GGA-PBEsol predicts that hcp iron(0001) surface (P63/mmc) (film thickness 15.4 Å) (remark: doubtful) has an average distance from each atom to its closest neighbor of 2.350 Å, a slab thickness between the outermost nuclei of 13.33 Å and a shortest interatomic distance d_min of 2.324 Å.
HSE06@PBE predicts that CuPt-ordered GaP0.5As0.5 has a theoretical largest gap near EF of 1.468 eV and a theoretical energy of the lowest unoccupied state relative to the highest occupied state of 1.468 eV. In experiments on GaP0.5As0.5 (alloy, F-43m), the band gap is 2.0 eV (300 K).
LDA predicts that P_{Te} (site 3 of 3) in ordered MoSe0.5Te1.5 (P3m1) (1 out of 12) has a theoretical largest gap near EF of 0.290 eV and a theoretical energy of the lowest unoccupied state relative to the highest occupied state of 0.000 eV.
GGA-PBEsol gives SnCuAg(001) surface (I4/mmm) (film thickness 12.8 Å) (remark: doubtful) a DOS within ~0.2 eV of EF of 0.354 states/eV per atom.
GGA-PBEsol gives Ni5FeCoMn (P4/mmm) a DOS within ~0.4 eV of EF of 1.296 states/eV per atom, a spin polarization around the Fermi energy of -31.73 % and a max. atomic spin moment ms of 2.684 μ_B.
LDA gives the (010) surface of HfZrTiN3 (Imm2) (6.7 Å film) a DOS within ~0.2 eV of EF of 0.353 states/eV per atom.
GGA-PBEsol gives cesium strontium chloride(110) surface (Cmcm) (film thickness 16.5 Å) an average distance from each atom to its closest neighbor of 2.927 Å, a slab thickness between the outermost nuclei of 14.76 Å and a shortest interatomic distance d_min of 2.732 Å.
PBE0@PBE gives a (0001) film of SiO2 (about 7 Å thick, with Se for the outermost O) an EA of 3.31 eV.
GGA-PBE gives the (10-10) surface of LiMg2 (R32) (4.7 Å film) a specific surface energy of 0.64 J/m².
MACE-MPA-0 (machine-learned potential) gives SnSi7Ge7C (R3m) a speed of sound (longitudinal, polycrystalline) of 5.100 km/s, a polycrystalline transverse sound velocity of 2.779 km/s and a Debye characteristic temperature from elastic data of 334.4 K.
LDA gives RuTaO4 (Pmmm) a DOS within ~0.4 eV of EF of 0.587 states/eV per atom.
r²SCAN predicts that neutral Cr_{Hf} (next to 3 C and 3 N) in Hf2CrCN2 (P3m1) (24-atom host supercell) has a DOS within ~0.4 eV of EF of 0.308 states/eV per atom, a spin polarization around the Fermi energy of 27.66 %, a cell spin magnetic moment of 12.11 μ_B and a max. atomic spin moment ms of 2.323 μ_B.